Simulation summary

Compound	Symmetry	Case	Functional	Theoretical band-gap energy [eV]	observed
ordered In0.75Ga0.25P0.75As0.25	Pmm2	-	HSE06@PBE	1.16	-
diamond (carbon)	-	+1% biaxial strain in the (001) plane, other dimensions held	GLLB-SC	4.96	unstrained C (diamond, Fd-3m): band gap 5.47 eV (300 K)
B13N2	R-3m	at 8 GPa	PBEsol	0.00	-
ordered Mg0.25Zn0.75O	Amm2	+1.5% uniaxial strain along [001]	LDA	1.18	Mg0.25Zn0.75O (alloy, wurtzite, P63mc): band gap 3.8 eV (film, 300 K, optical absorption)
ordered Sn0.25Ge0.75O	Pm	-	LDA	0.94	-
B2NSb	R3m	-	AM05	0.00	-
PbSiSb2	R3m	at 1 GPa	rev-vdW-DF2	0.00	-
YScGaN3	P3m1	on the lattice of YScInN3	GW (G₀W₀@PBE)	1.71	-